Q: What does PBE give for trigonal HfMoN₂ in P3̄m1, #164?
A: The formation enthalpy is -0.79 eV atom⁻¹.

Q: What does WC give for tetragonal LiCuH₂ in P4/mmm, #123 (remark: doubtful: it includes the strain energy of another functional's geometry)?
A: The formation enthalpy is -0.14 eV atom⁻¹.

Task: estimate the PBEsol result for orthorhombic ZrGeO₄ in Cmmm, #65.
Answer: static relative permittivity 24.4

Experiment gives CdS (P63mc) a static permittivity of 9.53 (single crystal, SAW substrate).
Task: estimate the PBE result for hawleyite (CdS) (remark: doubtful).
Answer: static relative permittivity 10.3

Q: What does GFN1-xTB (tight binding) give for trigonal TiO₂ in P3₂21, #154 ((0001) plane strained biaxially by -0.8%)?
A: The energy relative to the unstrained structure is 0.406 meV/atom and the mean in-plane stress (negative in compression) is -0.483 GPa.

Task: estimate the PW91 result for orthorhombic Cu₂CoAuP₂ in Pmn2₁, #31 (remark: doubtful: it includes the strain energy of another functional's geometry).
Answer: formation enthalpy -0.04 eV atom⁻¹

Task: estimate the LDA result for tiemannite (HgSe) ((001) plane strained biaxially by +2.4%) (remark: doubtful: differences from other cells or methods may come from unequal k-meshes, smearings or other settings).
Answer: lowest q = 0 optical phonon frequency ν_opt (minus sign if imaginary) 127.0 cm^-1

Task: estimate the PBE result for orthorhombic CoNiGeSi in Pmn2₁, #31.
Answer: density of electronic states g(E) within roughly 0.2 eV on either side of the Fermi level 0.346 states/eV per atom

Task: estimate the PBEsol+D3(BJ) result for Al3AsSb2 in P3m1.
Answer: directionally averaged hole effective mass (harmonic mean) 0.203 m₀

Task: estimate the PBE result for rhombohedral IrCo₃GeSi₃ in R3, #146 (at 7.5 GPa).
Answer: a-axis length 6.371 Å, length of lattice vector c 7.921 Å, ρ 9.410 g/cm3, mean nearest-neighbor separation 2.346 Å, shortest Si–X distance (X in the first shell) 2.334 Å and longest Si–X distance (X = first-shell neighbor) 2.929 Å

Task: estimate the MACE-MPA-0+D3(BJ) (machine-learned potential) result for monoclinic ordered Hf₀.₅Ti₀.₅I₄ in C2, #5.
Answer: lowest q = 0 optical phonon frequency ν_opt (minus sign if imaginary) 25.69 cm^-1

Task: estimate the CHGNet 0.3.0+D3(BJ) (machine-learned potential) result for CuAu-ordered GaAs₀.₅Sb₀.₅ in P4̄m2, #115 (uniaxial strain ε = -1% along [001]).
Answer: atomic volume 25.1 Å³/atom

Q: What does PET-OMat-S (machine-learned potential) give for monoclinic HfTi₂Ni₂Si₃ in Pm, #6 ((001) plane strained biaxially by +2%)?
A: The atomic volume is 14.9 Å³/atom.

Q: What does SevenNet-0 (machine-learned potential) give for rhombohedral Ru₂CoNiPt₄ in R3̄m, #166?
A: The formation enthalpy is 0.10 eV atom⁻¹.

Task: estimate the PBE result for tetragonal TaSbO₅ in I4mm, #107.
Answer: conduction-band effective mass 0.84 m₀

Task: estimate the LAK result for tetragonal CrOsO₆ in P4/mbm, #127 ((001) plane strained biaxially by +1%).
Answer: density of electronic states g(E) within roughly 0.4 eV on either side of the Fermi level 0.433 states/eV per atom

Task: estimate the rSCAN result for a 2D form of Hf₃TiSe₄Te₄ (lattice fixed to that of Hf₃ZrSe₄Te₄) (remark: doubtful).
Answer: density of electronic states g(E) within roughly 0.2 eV on either side of the Fermi level 0.161 states/eV per atom

Task: estimate the vdW-DF-C09 result for trigonal PbTiBr₆ in P312, #149.
Answer: atomic volume 31.3 Å³/atom

Task: estimate the GW (G₀W₀@PBE) result for rhombohedral TiSiC₂ in R3m, #160 (uniaxial strain ε = +2% along [0001]).
Answer: calculated band gap E_g 1.70 eV

Task: estimate the PET-MAD-S 1.6 (machine-learned potential) result for trigonal ordered MgS₀.₅Se₀.₅ in P3m1, #156 (remark: without LO-TO splitting).
Answer: highest optical phonon frequency at Γ 379 cm^-1

Q: What does LDA give for tetragonal CaCu₂Ge₂ in I4/mmm, #139 (lattice fixed to that of CeCu₂Ge₂)?
A: The density of electronic states g(E) within roughly 0.2 eV on either side of the Fermi level is 0.291 states/eV per atom.

Q: What does SevenNet-l3i5 (machine-learned potential) give for InGa2As3 in P63mc?
A: The atomic volume is 25.8 Å³/atom.

Q: What does PW91 give for tetragonal Be₂RuPt in P4/mmm, #123 (at 8 GPa)?
A: The density of electronic states g(E) within roughly 0.2 eV on either side of the Fermi level is 0.591 states/eV per atom and the average electron speed at the Fermi level is 4.980 10⁵ m/s.

Experimentally, LiTaO3 (R3c) has a band gap of 4.5 eV (UV absorption edge).
Q: What does GW (G₀W₀@PBE) give for tetragonal LiTaO₃ in P4/mbm, #127?
A: The calculated band gap E_g is 3.65 eV.